Computed values

At the PBEsol level, the (010) face of SrAu2SnSe4 (I222) (7.9-Å-thick slab) shows a CBM depth below vacuum of 4.34 eV.
At the PET-MAD-S 1.6+D3(BJ) (machine-learned potential) level, ordered BeHg0.5Zn1.5S3 (C2) shows a lowest zone-center optical phonon frequency (negative if imaginary) of 51.41 cm-1.
At the PET-OMat-S (machine-learned potential) level, a neutral native selenium interstitial in ordered PbS0.625Se0.375 (Pmm2) (32-atom host supercell, chemical potentials taken from the elemental phases) shows a defect formation enthalpy ΔH_f of 1.40 eV.
At the r2SCAN level, Mg2HfCu9 (R-3m) shows a N(E) within ~0.4 eV of E_F of 0.470 states/eV per atom.
At the HSE06 level, Te substituting for S (site 2 of 2) in Cu2B2S3Se (C2) (1 in 12) shows a substitutional energy of 1.56 eV.
According to r2SCAN, a lutetium dopant on a titanium site in L12 TiPt3 (on 1 of 8 sublattice sites) has a substitutional energy of -1.16 eV.
According to HSE06+D3, a sheet of VPt3S4Se4 (Pm) (1L) has a net magnetic moment μ of 0.08 μ_B/atom.
According to HSE06, the (100) face of Sc4Zr5 (I4/mmm) (9.5-Å-thick slab) has a workfunction of 3.15 eV.
According to r2SCAN, Y3AuZn2 (P-3m1) has an E_f of -0.58 eV/atom.
At the r2SCAN level, the (10-10) face of TiV2 (P63/mmc) (8.7-Å-thick slab) shows a workfunction of 4.00 eV.
According to PBEsol, Sr2N2Cl (C2/c) has an E_f of -1.29 eV/atom.
According to HSEsol, an iodine dopant on a tellurium site (site 2 of 3) in ordered Hf0.5Zr0.5Se0.5Te1.5 (Cm) (on 1 of 18 sublattice sites) has a N(E) within ~0.4 eV of E_F of 0.217 states/eV per atom.
According to r2SCAN, a (100) film of Fe4Pd4Ni5 (slab thickness of about 9 Å, indexed in the ordered cell, Fe atoms nearest the surface replaced with Mn) has a N(E) within ~0.2 eV of E_F of 0.627 states/eV per atom, a spin polarisation in the vicinity of the Fermi level of -61.65 % and a maximum local spin moment of 4.162 μB.
At the r2SCAN level, rock-salt TiC (Fm-3m) shows a N(E) within ~0.4 eV of E_F of 0.135 states/eV per atom.
According to B3LYP, Cd3ZnO4 (Pmn21) has a computed max. energy gap near E_F of 1.638 eV and a computed energy gap between occupied and unoccupied states of 1.638 eV. As measured, Cd3ZnO4 (alloy, Fm-3m) has an optical gap of 2.8 eV.
According to SOGGA, the (100) surface of VO2 (I4/m) (10.0 Å film) has a workfunction of 5.45 eV. When VO2 (P21/c) is measured, the work function is 4.81 eV.